First-principles data

## V2Fe3Pt3 (Pmmm), neutral Pt-on-V antisite, 32-atom cell, from the pure elements
r2SCAN results
remark: doubtful
energy of formation: 0.59 eV

## rhombohedral Hg₂Cd₃STe₄ (R3m, No. 160), (112̄0)-oriented surface, d_slab = 6.8 Å
HSE06 results
surface formation energy: 0.20 J m-2

## Th3P4-type La₃Te₄, I substituting for Te (ITe), site fraction 1/16
HSE06 results
density of states within about 0.4 eV of the Fermi energy: 0.573 states/eV per atom

## tetragonal In₂Pt₉W (P4/mmm, No. 123), neutral antisite Pt on the In sublattice (PtIn), 24-atom simulation cell, with respect to the elemental phases
r²SCAN+SOC results
remark: doubtful: it includes the strain energy of another functional's geometry
energy of formation: 1.79 eV

## orthorhombic Mg₂Si (Pnma, No. 62), Pb substituting for Mg (PbMg) (12-fold site), site fraction 1/16
PBEsol results
energy of substitution: 1.18 eV

## orthorhombic AlInN₂ (Pna2₁, No. 33), (010)-oriented surface, d_slab = 13.3 Å
r2SCAN results
E_vac − E_VBM: 5.69 eV

## cubic perovskite TaKO₃, As substituting for Ta (AsTa), dopant: As, 12.5%
PBEsol results
energy at which optical absorption first reaches 10 per micrometre: 3.009 eV
reflectivity at 589 nm: 19.23 %
n at 589 nm: 2.562
absorption index k at 589 nm: 0.004
n at 193 nm: 1.054
absorption index k at 193 nm: 1.262

## α-RuP₄, (010)-oriented surface, d_slab = 7.0 Å
HSEsol results
E_vac − E_VBM: 5.59 eV

## Zn6SSe5 (Pmm2)
LDA results
calculated widest gap in the density of states around E_F: 1.107 eV
calculated electronic gap between occupied and empty levels: 1.107 eV

## tetragonal Ga₄InSb₅ (I4̄, No. 82)
PBEsol results
C44: 35.74 GPa
Poisson's ratio ν_H in the Hill approximation: 0.260
Vickers hardness (empirical model): 4.251 GPa
aggregate compressional wave velocity V_P: 3.932 km s⁻¹
S-wave velocity of the polycrystalline material: 2.240 km s⁻¹
Debye temperature from elastic constants: 239.4 K

## Zr3MnAl3Si2 (P-62m), (10-10) surface, 5.7 Å film
r2SCAN results
surface formation energy: 1.72 J m-2

## CrRh8, (100) film, about 8 Å thick ({110} on the underlying cubic axes)
PBEsol+DMFT results
long-time d-shell moment in the paramagnet (maximum over sites): 0.631 μ_B
maximum instantaneous local moment of a d shell: 2.257 μ_B
mass enhancement factor: 1.318

## trigonal In₂NiPt₃La₂ (P3m1, No. 156), neutral In vacancy (VIn) (next to 6 Pt), 32-atom simulation cell, with respect to the elemental phases
PET-OMat-S (machine-learned potential) results
energy of formation: 1.78 eV

## rhombohedral AuRh₂Y₄ (R3̄m, No. 166), (101̄1)-oriented surface, d_slab = 4.1 Å
BEEF-vdW results
remark: doubtful: it includes the strain energy of another functional's geometry
surface formation energy: 1.07 J m-2

## trigonal InZn₆Ba₂ (P3̄m1, No. 164)
r²SCAN+SOC results
ΔE_f: -0.21 eV/atom

## rhombohedral IrLi₂Cl₆ (R3̄, No. 148), 2D slab, thickness 1 layer
r2SCAN results
calculated band gap: 0.00 eV

## tetragonal Mg₂GeO₄ (I4₁/amd, No. 141), Ru substituting for Ge (RuGe), site fraction 1/4
PBEsol results
remark: doubtful
calculated widest gap in the density of states around E_F: 2.193 eV
measured: Mg2GeO4 (spinel, Fd-3m): optical gap 5.1 eV (film, spectroscopic ellipsometry)

## Nb4AuSiC2 (P-6m2), P substituting for C, 1 in 8
HSE12s results
density of states within about 0.4 eV of the Fermi energy: 0.394 states/eV per atom

## W2B3 (Imm2)
PBEsol results
density of states within about 0.4 eV of the Fermi energy: 0.268 states/eV per atom

## tetragonal AlGaFe (I4mm, No. 107), neutral antisite Al on the Fe sublattice (AlFe), supercell of 27 atoms
r2SCAN results
remark: doubtful
average outward displacement of the defect's nearest neighbors: 0.069 Å
displacement d_max of the most displaced host atom: 0.073 Å

## cubic AgCo₄Se₈ (F4̄3m, No. 216), (001)-oriented surface, d_slab = 14.9 Å
PBEsol results
surface formation energy: 0.41 J m-2

## Ca2VN3 (Cmc21), neutral V interstitial, 36-atom cell
r2SCAN results
calculated widest gap in the density of states around E_F: 0.992 eV
calculated electronic gap between occupied and empty levels: 0.381 eV

## monoclinic AlGa₇N₆P₂ (Cm, No. 8), Si substituting for P (SiP) (next to 1 Al and 3 Ga), site fraction 1/4
PBEsol+D3(BJ) results
remark: doubtful: it includes the strain energy of another functional's geometry
energy of substitution: 1.83 eV

## trigonal Ca₃STe₂ (P3̄m1, No. 164)
HSE06 results
calculated widest gap in the density of states around E_F: 2.086 eV
calculated electronic gap between occupied and empty levels: 2.086 eV

## normal spinel Al₂MgO₄, Lu substituting for Mg (LuMg), site fraction 1/8
r²SCAN+rVV10 results
remark: doubtful
total spin magnetic moment of the cell: 0.179 μ_B
maximum local spin moment: 0.002 μ_B

## triclinic Ti₃HfCN₂ (P1, No. 1)
PET-OMAD-S (machine-learned potential) results
S-wave velocity of the polycrystalline material: 4.080 km s⁻¹
Debye temperature from elastic constants: 598.4 K

## orthorhombic Ga₅MnSc₆ (Immm, No. 71)
PBEsol results
bulk modulus B: 94 GPa

## hexagonal Au₂Nb (P6/mmm, No. 191), Ti substituting for Au (TiAu), site fraction 1/18
MS0 results
remark: doubtful
total spin magnetic moment of the cell: 2.3 μ_B

## triclinic In₇PAs₆ (P1, No. 1), Si substituting for As (SiAs) (site 2 of 6), site fraction 1/12
r2SCAN results
energy of substitution: 1.77 eV

## Fe5Ir (Cmmm)
OFR2 results
magnetic moment: 2.23 μB per atom

## orthorhombic AuYGe (Cmc2₁, No. 36)
PBEsol results
polycrystalline shear modulus in the Voigt-Reuss-Hill approximation: 53.09 GPa
isotropic Young's modulus in the Voigt–Reuss–Hill (VRH) scheme: 136.2 GPa
Poisson's ratio ν_H in the Hill approximation: 0.283
aggregate compressional wave velocity V_P: 4.232 km s⁻¹
S-wave velocity of the polycrystalline material: 2.330 km s⁻¹
Debye temperature from elastic constants: 283.4 K
measured: AuYGe (P63mc): Debye temperature 289 K (calorimetric, T^3 term of the low-temperature specific heat)

## monoclinic Nb₂NiS₆ (C2/m, No. 12), 2D slab, 2 layers thick
r²SCAN+rVV10 results
mean NN distance: 2.318 Å
thickness d from the bottommost to the topmost atom: 9.435 Å
average spacing between neighboring layers: 5.918 Å